DFT results

1T-palladium ditelluride / HSE06, corrected for spin-orbit coupling / theoretical band gap: 0.00 eV [observed: band gap = 0 eV (C6, a metal, no gap)]
holmium mononitride in Fm-3m / RPBE (remark: 4f levels left out) / theoretical band gap: 0.18 eV [observed: HoN (Fm-3m): smallest direct gap = 1.48 eV (film, optical spectroscopy)]
chalcopyrite cadmium tin arsenide / revPBE+D3 / theoretical band gap: 0.00 eV [observed: band gap = 0.26 eV (chalcopyrite, 298 K)]
R-phase BFO / B3LYP / theoretical band gap: 3.64 eV
Li2In2SiS6 in Cc, on the r2SCAN structure / DFT-HSE06 / theoretical band gap: 3.27 eV [observed: band gap = 3.61 eV (powder)]
thallium bismuth sulfide in R-3m, on the r2SCAN+rVV10 structure / G0W0 from r²SCAN / theoretical band gap: 0.99 eV [observed: band gap = 0.4 eV]
layered LiCoO2 in R-3m / HSE06+D3 / theoretical band gap: 4.33 eV
zinc-blende BP in F-43m / DFT-PBE / theoretical band gap: 1.25 eV [observed: band gap = 2.2 eV (powder, optical spectroscopy)]
KLuW2O8 in C2/c / r²SCAN+D4 / theoretical band gap: 3.99 eV
Tl2TeBr6 in P4/mnc / RPBE (remark: it relaxed far from the starting structure) / theoretical band gap: 2.44 eV [observed: optical gap = 2.06 eV (optical)]
BSb in F-43m, on the r2SCAN structure / DFT-HSE06 / theoretical band gap: 1.23 eV
Cu3N in Pm-3m, on the r2SCAN structure / HSE06 with spin-orbit coupling / theoretical band gap: 0.76 eV [observed: optical gap = 1.92 eV (anti-ReO3, UV-vis absorption)]
zinc-blende gallium antimonide in F-43m, on the r2SCAN+rVV10 structure / QSGW with the vertex / theoretical band gap: 1.05 eV [observed: band gap = 0.67 eV]
TiBr4 in Pa-3 / HSEsol / theoretical band gap: 4.02 eV
empressite (AgTe) / DFT-r2SCAN / theoretical band gap: 0.52 eV [observed: band gap = 0.73 eV (orthorhombic)]
Ba2BiInS5 in Cmc2_1, on the r2SCAN+rVV10 structure / r²SCAN0 / theoretical band gap: 3.15 eV [observed: band gap = 1.55 eV]
scheelite-type barium molybdate in I4_1/a / rev-vdW-DF2 / theoretical band gap: 3.99 eV [observed: optical gap = 4.3 eV (scheelite, powder, solid-state synthesis at 900 C, crystallite size 154 nm, UV-Vis absorption)]
tetragonal thallium indium diselenide / LAK / theoretical band gap: 1.44 eV [observed: band gap = 1.22 eV (single crystal, 300 K, indirect)]
t-tellurium / r²SCAN+D4 / theoretical band gap: 0.40 eV [observed: band gap = 0.33 eV (hexagonal)]
cyanospinel mercuric potassium cyanide / DFT-HSE06 / theoretical band gap: 7.47 eV
CsAg5Te3 in P4_2/mnm / MS2 / theoretical band gap: 0.00 eV
orthorhombic PdSe2 in Pbca, on the r2SCAN+rVV10 structure / HISS / theoretical band gap: 0.95 eV [observed: band gap = 0.4 eV (distorted pyrite-type orthorhombic)]
Cs2Sb in Pnma, on the r2SCAN+rVV10 structure / GLLB-SC / theoretical band gap: 1.56 eV
rhombohedral sulphur / PBE0 (remark: it relaxed far from the starting structure) / theoretical band gap: 4.46 eV [observed: S (orthorhombic, Fddd): band gap = 2.6 eV]
K2S in Fm-3m / r²SCANh / theoretical band gap: 3.31 eV
tetragonal CsPb2Br5 in I4/mcm, on the r2SCAN+rVV10 structure / G0W0 from PBE / theoretical band gap: 4.61 eV [observed: optical gap = 3.4 eV (tetragonal layered, single crystal, UV-vis absorption)]
rock-salt potassium iodide / DFT-HSE06 / theoretical band gap: 4.88 eV [observed: optical gap = 5.8 eV (lowest absorption peak)]
potassium disilicate in Cc / DFT-HSE06 / theoretical band gap: 6.08 eV
CsSbS2 in P21/c, on the r2SCAN+rVV10 structure / G0W0 from r²SCAN, plus r²SCAN's shift by spin-orbit coupling / theoretical band gap: 3.11 eV
vysotskite (palladium(II) sulfide) in P4_2/m / HSEsol / theoretical band gap: 0.88 eV [observed: band gap = 1.6 eV]
LaCuOSe in P4/nmm / r²SCANh / theoretical band gap: 2.61 eV [observed: band gap = 2.8 eV (direct)]
spinel zinc manganite / BLYP / theoretical band gap: 1.03 eV [observed: band gap = 1.7 eV (spinel, p-type)]